Computed values

With N12-SX, we obtain for GaS (gallium(II) sulfide) (R-3m) (strained +3.38% in shear between [1-100] and [0001]) a theoretical lowest direct bandgap of 2.765 eV. Measurements on GaS (3-layer polytype, R-3m) find a band gap of 2.55 eV (film, room-temperature photoluminescence).
Calculations on ordered Cs$_{0.75}$Rb$_{0.25}$Br (Cmmm) with HSE yield a theoretical lowest direct bandgap of 5.419 eV.
With rVV10, we obtain for LiBiOSe (P4/nmm) a theoretical lowest direct bandgap of 1.222 eV.
With HSE, we obtain for Zn$_2$GaNO$_2$ (Cmc2$_1$) a theoretical lowest direct bandgap of 2.641 eV.
With HISS+SOC, we obtain for tellurantimony (antimony(III) telluride) (strained +2.4% in shear between [1-100] and [11-20]) (remark: doubtful: the gap is so narrow that the bands may be crossed or inverted) a theoretical lowest direct bandgap of 0.018 eV.
Calculations on Tl$_2$CdZnF$_6$ (Fm-3m) (with the lattice vectors of Cs$_2$CdZnF$_6$) with evGW0@r2SCAN yield a theoretical lowest direct bandgap of 7.212 eV.
With r2SCAN+D3(BJ), we obtain for ZrSn$_2$S$_2$Se$_4$ (P3m1) a theoretical lowest direct bandgap of 1.224 eV.
Calculations on LiCaCoH$_6$ (F-43m) with LAK yield a theoretical lowest direct bandgap of 2.849 eV.
Calculations on HfSn$_2$S$_6$ (P-3m1) with HSE06+D3(BJ) yield a theoretical lowest direct bandgap of 2.444 eV.
With GGA-PBEsol, we obtain for B4PBiSb2 (R3m) a theoretical lowest direct bandgap of 0.293 eV.
Calculations on K4Na2PAs (P-6m2) with r2SCANh yield a theoretical lowest direct bandgap of 1.104 eV.
Calculations on smithsonite (zinc carbonate) (pressure: 3 GPa) with HSE yield a theoretical lowest direct bandgap of 6.871 eV.
Calculations on SrNbNO$_2$ (Ima2) with GGA-PBEsol yield a theoretical lowest direct bandgap of 1.401 eV. Experiment gives SrNbNO2 (alloy, I4/mcm) a band gap of 1.9 eV (optical absorption edge).
With r2SCAN+D3(BJ), we obtain for ordered Hf$_{0.75}$Ti$_{0.25}$O$_2$ (C2/m) (-0.8% isotropic strain within the (001) plane) a theoretical lowest direct bandgap of 3.037 eV.
Calculations on Li$_2$ZnSiS$_4$ (Pmn2$_1$) with GGA-PBEsol yield a theoretical lowest direct bandgap of 2.833 eV.
Calculations on Cu$_2$CdGeSeTe$_3$ (Cm) with HSE03+SOC yield a theoretical lowest direct bandgap of 0.371 eV.
With HSE, we obtain for Ba4Li3AgSb4 (Imm2) a theoretical lowest direct bandgap of 1.347 eV.
With r2SCAN+SOC, we obtain for Ga$_2$AsBi (I-42d) (with the lattice vectors of Al$_2$AsBi) (remark: doubtful: the gap is so narrow that the bands may be crossed or inverted) a theoretical lowest direct bandgap of 0.038 eV.
With HSE, we obtain for ordered ZnSe$_{0.8}$Te$_{0.2}$ (I-4m2) (+2% isotropic strain within the (100) plane) a theoretical lowest direct bandgap of 1.717 eV, an energy relative to the unstrained structure of 6.720 meV atom⁻¹ and an average in-plane stress (tensile positive) of 2.180 GPa.
Calculations on GaAlS$_3$ (Cc) (uniaxially strained by +1.5% along [001]) with r²SCAN yield a theoretical lowest direct bandgap of 2.723 eV.
With GW (G₀W₀@r2SCAN), we obtain for Mg$_2$CdZnO$_4$ (P-4m2) (pressure: 8 GPa) a theoretical lowest direct bandgap of 3.440 eV.
With DD-r2SCANH, we obtain for CuAu-ordered GaAlAs2 (P-4m2) (-0.75% biaxial strain in the (100) plane) a theoretical lowest direct bandgap of 1.971 eV.
Calculations on GaBNP (Pmc21) with DFT-LDA (remark: doubtful: the gap is so narrow that the bands may be crossed or inverted) yield a theoretical lowest direct bandgap of 0.379 eV.
With r2SCAN+rVV10, we obtain for InAl$_3$P$_3$Sb (Pmm2) (-3% isotropic strain within the (001) plane) a theoretical lowest direct bandgap of 1.172 eV.
With r²SCAN, we obtain for Li2CdSnSe2Te2 (C2) a theoretical lowest direct bandgap of 1.403 eV.
With HSE, we obtain for Si$_2$CN$_4$ (Aea2) a theoretical lowest direct bandgap of 5.864 eV.
With HSE06+D3, we obtain for HfZrS3Se (Pm) (+1% uniaxial strain along [001]) a theoretical lowest direct bandgap of 1.712 eV, an energy relative to the unstrained structure of 0.981 meV atom⁻¹ and a uniaxial tensile stress (negative in compression) of 1.271 GPa.
Calculations on In4PAsSb2 (Pmm2) (+1% biaxial strain in the (001) plane) with HSE yield a theoretical lowest direct bandgap of 0.353 eV.
Calculations on ordered Cd$_{0.5}$Hg$_{0.5}$Te (R3m) with HSE yield a theoretical lowest direct bandgap of 0.523 eV.
With r2SCAN+D3(BJ), we obtain for Ga$_4$CO$_4$ (I-4) (uniaxially strained by +0.5% along [110]) a theoretical lowest direct bandgap of 2.583 eV.
With HSE, we obtain for Ba2ZrTiSe6 (Fm-3m) a theoretical lowest direct bandgap of 0.282 eV.
Calculations on LaBiO$_2$Te (I4mm) with HSE yield a theoretical lowest direct bandgap of 1.839 eV and a hole eff. mass (directional harmonic avg.) of 0.521 m₀.